{"compound": "F6ReSr", "space_group": "No. 148", "method": "SevenNet-0+D3(BJ) (machine-learned potential)", "remark": "doubtful: it relaxed to a cell whose proportions differ from the given one's by over 8%", "GH [GPa]": 6.95, "VRH Young's modulus [GPa]": 17.51, "C11 [GPa]": 17.00, "C12 [GPa]": 4.74, "C13 [GPa]": 12.57, "C33 [GPa]": 29.37}
{"compound": "BeTe4Zn3", "space_group": "No. 215", "system": "+0.75% biaxial strain in the (111) plane", "method": "r2SCAN", "a-axis lattice constant [Å]": 6.023, "crystal density [g/cc]": 5.439, "mean nearest-neighbour distance [Å]": 2.549, "minimum distance from Zn to its nearest neighbors [Å]": 2.640, "d_max from Zn to its first coordination shell [Å]": 2.650, "εzz (z normal to the (111) plane) [%]": -0.401}
{"compound": "Bi2Cu2O2SSe", "space_group": "No. 99", "system": "-1.2% uniaxial strain along [001]", "method": "r2SCAN+D3(BJ)", "remark": "without LO-TO splitting", "highest-frequency Γ mode without LO–TO splitting [cm⁻¹]": 436}
{"compound": "AlCu2", "space_group": "No. 11", "method": "PBEsol", "mean distance d_avg of the 12 nearest atoms from the Cu site [Å]": 2.627}
{"compound": "AlO6Sc2Y", "space_group": "No. 146", "method": "r2SCAN+D3(BJ)-ATM", "static dielectric constant ε0": 15.4}
{"compound": "MgMoO4", "space_group": "No. 141", "method": "HSEsol", "theoretical minimum direct energy gap [eV]": 5.145, "measured": "MgMoO4 (C2/m): band gap 4.97 eV (single crystal, optical absorption edge)"}
{"compound": "Br6PtSe2", "space_group": "No. 2", "method": "HSE06+D3(BJ)", "formation energy [eV per atom]": -0.40}
{"compound": "Ag2MgS4Si", "space_group": "No. 82", "method": "HSE06", "formation energy [eV per atom]": -0.77}
{"compound": "BiIn2S2Sb", "space_group": "No. 8", "system": "-1% uniaxial strain along [010]", "method": "r2SCAN+D3(BJ)", "volume per atom [Å^3/atom]": 29.7}
{"compound": "Br6Rb2Ru", "space_group": "No. 225", "method": "r2SCAN", "crystal density [g/cc]": 4.343, "mean nearest-neighbour distance [Å]": 2.764, "a-axis lattice constant [Å]": 10.47, "mean distance d_avg of the 12 nearest atoms from the Rb site [Å]": 3.705}
{"compound": "SSc2Se2", "space_group": "No. 71", "method": "vdW-DF-cx", "hole conductivity effective mass (directional harmonic mean) [m0]": 0.298}
{"compound": "MgAgGaTe3", "space_group": "Cm", "method": "PBEsol", "lowest zone-center optical phonon frequency (negative if imaginary) [cm⁻¹]": 28.82}
{"compound": "N8Sn5Zr", "space_group": "No. 166", "method": "r2SCAN", "volume per atom [Å^3/atom]": 13.3}
{"compound": "Cd4MgO6Zn", "space_group": "No. 6", "method": "PBEsol", "remark": "doubtful", "direction-averaged optical dielectric constant": 4.750, "zero-frequency electronic refractive index (directional average)": 2.179}
{"compound": "GeSrTe2", "space_group": "No. 166", "method": "WC", "hole conductivity effective mass (directional harmonic mean) [m0]": 0.517}
{"compound": "Ga3AlBP5", "space_group": "R3m", "method": "AM05", "theoretical minimum direct energy gap [eV]": 0.781}
{"compound": "HfIrCoAl", "space_group": "F-43m", "method": "TPSS", "remark": "doubtful: it includes the strain energy of another functional's geometry", "formation energy [eV per atom]": -0.81}
{"compound": "Cs3HO4S", "space_group": "No. 215", "method": "DD-RSH-CAM", "theoretical minimum direct energy gap [eV]": 6.038}
{"compound": "ordered In1.5Ga0.5Te3", "space_group": "No. 146", "method": "r2SCAN", "volume per atom [Å^3/atom]": 31.5}
{"compound": "AgMg2BO4", "space_group": "I-42m", "method": "RPA@r2SCAN", "formation energy [eV per atom]": -2.30}
{"compound": "PdAl2", "space_group": "P-62m", "method": "rSCAN", "theoretical band gap [eV]": 0.00}
{"compound": "BrCl5K3Lu", "space_group": "No. 1", "method": "HISS", "theoretical minimum direct energy gap [eV]": 6.772, "GH [GPa]": 6.75, "VRH Young's modulus [GPa]": 17.65, "isotropic Poisson ratio (VRH)": 0.306, "longitudinal sound velocity vl (polycrystalline) [km/s]": 2.961, "polycrystalline transverse sound velocity [km/s]": 1.564}
{"compound": "Al5Ru3", "space_group": "No. 107", "method": "HISS", "density of states within about 0.2 eV of the Fermi energy [states/eV per atom]": 0.214}
{"compound": "AlGaSe3", "space_group": "No. 9", "method": "PET-OMAD-S (machine-learned potential)", "volume per atom [Å^3/atom]": 24.5}